Simulation summary

DFT-LDA run on cubic AlMoCo4 (space group F-43m) (remark: doubtful: it includes the strain energy of another functional's geometry) finished: formation energy per atom = -0.16 eV per atom
DFT (PBE) run on β-cristobalite SiO2 (space group Fd-3m) finished: calculated energy gap = 6.12 eV; vs measured: SiO2 (phase not stated): band gap = 9.0 eV (300 K)
CHGNet 0.3.0 (machine-learned potential) run on MoSe2, ultrathin sheet, biaxial in-plane strain ε = +1% finished: energy relative to the unstrained structure = 2.131 meV atom⁻¹, average in-plane stress σ2D (+ tensile, − compressive) = 1.062 N/m
DFT (PBEsol) run on orthorhombic ordered W0.6Mo0.4 (space group Fmmm) finished: V/N = 15.6 Å^3/atom
DFT (PBE) run on cubic LaAlO3 (space group Pm-3m), +2% biaxial strain in the (001) plane finished: energy relative to the unstrained structure = 9.140 meV atom⁻¹, mean in-plane stress σ∥ (positive = tensile) = 6.566 GPa
MACE-MPA-0+D3(BJ) (machine-learned potential) run on hexagonal ordered AlIn0.5Ga0.5Se3 (space group P-6m2) finished: lowest ω_opt(Γ) (< 0 if imaginary) = -134.7 cm⁻¹
DFT (PBE) run on orthorhombic LaPb2NbO6 (space group Pmm2) finished: formation energy per atom = -2.20 eV per atom
DFT (PBEsol) run on trigonal TiO2 (space group P3_221) finished: C33 = 64.59 GPa, C44 = 7.98 GPa, Poisson's ratio (Voigt–Reuss–Hill average) = 0.362, longitudinal acoustic velocity (polycrystalline average) = 5.178 km/s, transverse elastic wave velocity in the polycrystal = 2.406 km/s, Debye characteristic temperature from elastic data = 299.1 K; vs measured: TiO2 (phase not stated): transverse speed of sound = 5.13 km/s (298 K), Debye temperature = 760 K (calorimetric, low-temperature limit); TiO2 (rutile, P42/mnm): Poisson's ratio = 0.27 (isotropic average), longitudinal speed of sound = 9.26 km/s (polycrystal, Hill average from single-crystal data)
PBE+D3(BJ) run on monoclinic TiPtSe4 (space group P2/m) finished: V/N = 20.7 Å^3/atom
SevenNet-0 (machine-learned potential) run on LaCoMnSi2 (space group I-4m2) finished: V/N = 16.7 Å^3/atom
PBE+D3(BJ) run on vacancy-ordered double perovskite Cs2SnCl6 finished: electron effective mass m* = 0.69 m_e
DFT (PBEsol) run on NaMgAs (space group P4/nmm) finished: calculated energy gap = 1.01 eV
revPBE+D3(BJ) run on ZnSiN2 (space group P3m1) finished: formation energy per atom = -0.52 eV per atom
MACE-MPA-0 (machine-learned potential) run on hexagonal ordered Na0.5Li0.5Ba3N (space group P-6m2), (0001)-plane biaxial strain: +2% finished: V/N = 44.7 Å^3/atom
DFT (PBE) run on tetragonal LaInSb (space group I4_1md), under 0.5 GPa pressure finished: V/N = 31.2 Å^3/atom
DFT (PBE) run on tetragonal In2TlAlSb4 (space group P-4m2) finished: mass density = 5.560 g/cm3, ⟨dNN⟩ = 2.821 Å, unit cell dimension a = 4.636 Å, lattice parameter c = 13.17 Å, mean bond length between the Tl site and its 4 nearest neighbours = 2.907 Å
HSE06@PBE run on rhombohedral CsLaS2 (space group R-3m), (0001)-plane biaxial strain: +1% finished: calculated Eg^dir = 3.527 eV
revTPSS run on tetragonal Ta2Be (space group I4/mcm), using the Ta2Si cell parameters finished: calculated energy gap = 0.00 eV
HSE03 run on hexagonal ordered Ge0.5Si0.5O2 (space group P6_3mc) finished: calculated energy gap = 5.74 eV
r2SCAN meta-GGA run on tetragonal Mg3Na2P2S (space group P4/mmm), (001)-plane biaxial strain: -2.4% (remark: without LO-TO splitting) finished: highest-frequency Γ mode without LO–TO splitting = 392 cm⁻¹
HSE03 run on hexagonal MnTe (space group P6_3/mmc) (remark: doubtful: the result may owe much to the strain of another method's geometry) finished: largest atomic spin magnetic moment = 4.275 Bohr magnetons; vs measured: ordered moment = 4.62 μB (for Mn, at 2 K, by neutron diffraction, on a single crystal)
DFT-LDA run on W2Mo5 (space group C2/m), -1.5% uniaxial strain along [001], other dimensions held finished: D(E) averaged from about 0.2 eV below to about 0.2 eV above EF = 0.569 states/eV per atom
DFT (PBEsol) run on Ba2Zr2Ti3O12 (space group R-3), +4.5% uniaxial strain along [11-20] finished: energy relative to the unstrained structure = 14.50 meV atom⁻¹, uniaxial stress (tension positive) = 8.063 GPa
PET-OMAD-S (machine-learned potential) run on tetragonal ScInAlN3 (space group I4mm), +2% uniaxial strain parallel to [110] finished: V/N = 10.9 Å^3/atom